Crystal & Symmetry & System & Theory & Remark & Result & expt. \\
\hline
CdClI & P3m1 & - & LDA & - & volume 26.9 Å³/atom & - \\
Hf3CO2 & Immm & - & PBEsol & - & lowest optical phonon at the zone centre (negative if imaginary) 63.20 cm⁻¹ & - \\
Heusler TiCo2Ge & - & - & PET-OMat-S (machine-learned potential) & without LO-TO splitting & highest zone-center phonon 252 cm-1 & - \\
Cd2Mg2SeTe3 & P3m1 & - & PBEsol & - & volume 32.0 Å³/atom & - \\
MoIr7 & Fm-3m & - & GFN1-xTB (tight binding) & without LO-TO splitting & highest zone-center phonon 134 cm-1 & - \\
Ta2Co & I4/mcm & -3% biaxial strain in the (001) plane & r2SCAN+SOC & - & density of states within about 0.2 eV of the Fermi level 0.805 states/eV per atom; energy relative to the unstrained cell 41.91 meV/atom; mean in-plane stress, positive in tension -15.19 GPa & - \\
VSn3 & I4/mmm & - & PBEsol & - & volume 22.3 Å³/atom & - \\
NiCu4Al5 & P4/mmm & - & PET-OMat-S (machine-learned potential) & - & shear modulus (Hill average) 27.68 GPa; Young's modulus (Hill average) 77.21 GPa; elastic constant C11 144.4 GPa; elastic constant C12 121.9 GPa; elastic constant C13 121.2 GPa; elastic constant C33 119.0 GPa & - \\
PtCoSi & F-43m & - & HSE06 & - & density of states within about 0.2 eV of the Fermi level 0.302 states/eV per atom; mean Fermi velocity 9.434 10⁵ m/s; shear modulus (Hill average) 87.52 GPa; Young's modulus (Hill average) 232.3 GPa; elastic constant C11 403.3 GPa; elastic constant C12 134.7 GPa & - \\
ordered Ge0.5Sn0.5TaC & I-4m2 & - & AM05 & - & density of states within about 0.2 eV of the Fermi level 0.823 states/eV per atom & - \\
Nb3Ti2Mo4 & P-3m1 & on the lattice of Nb3W2Mo4 & WC & doubtful & density of states within about 0.2 eV of the Fermi level 1.068 states/eV per atom & - \\
Sb3GaSe3STe2 & Cm & - & PET-OMAD-S+D3(BJ) (machine-learned potential) & - & shear modulus (Hill average) 15.93 GPa; Young's modulus (Hill average) 38.50 GPa; highest zone-centre vibration of the computed cell 246.6 cm⁻¹; Poisson's ratio (Hill average) 0.209 & - \\
KNaTeCl6 & P312 & - & r2SCAN & doubtful & hole mass (harmonic mean over directions) 3.406 m_e & - \\
CdAlBiTe & R3m & - & LDA & - & calculated smallest direct gap 0.244 eV & - \\
Ti2ZrZn & P4mm & - & vdW-DF3-opt2 & - & density of states within about 0.2 eV of the Fermi level 1.065 states/eV per atom; mean Fermi velocity 2.469 10⁵ m/s & - \\
BaHfAs2O8 & C2/m & - & PBEsol & - & elastic Debye temperature 330.7 K & - \\
ordered Mg0.375Hg0.625S0.75Se0.25 & P3m1 & - & PET-OMat-S (machine-learned potential) & - & shear modulus (Hill average) 16.45 GPa; Young's modulus (Hill average) 44.33 GPa; elastic constant C11 71.48 GPa; elastic constant C12 40.84 GPa; elastic constant C13 32.37 GPa; elastic constant C33 81.92 GPa & - \\
NaNCO & R-3 & - & PBEsol & without LO-TO splitting & highest zone-center phonon 2145 cm-1 & - \\
ordered Cd0.2Zn0.8S0.8Se0.2 & R3m & - & rev-vdW-DF2+U & - & calculated band gap 0.72 eV & - \\
BaPb2F6 & Immm & - & r2SCAN & - & lattice constant a 4.264 Å; lattice constant b 6.008 Å; lattice constant c 12.72 Å; density 6.785 g/cm³; mean distance to the nearest neighbour 2.566 Å; shortest distance from Pb to its first shell of neighbours 2.548 Å & - \\
IrPdCuAl & F-43m & +1% uniaxial strain along [110] & MACE-MPA-0 (machine-learned potential) & - & energy relative to the unstrained cell 0.739 meV/atom; uniaxial stress, positive in tension 1.760 GPa & - \\
RhAlF6 & R-3 & - & HSE06 & without LO-TO splitting & highest zone-center phonon 677 cm-1 & - \\
ordered Na0.5Li0.5SnBr3 & R3 & - & r2SCAN+D3(BJ)-ATM & - & electron effective mass 0.91 m_e & - \\
BeGeN2 & I-42d & - & HSE06 & - & calculated band gap 4.47 eV & BeGeN2 (Pmc21): band gap 4.9 eV (powder, diffuse reflectance) \\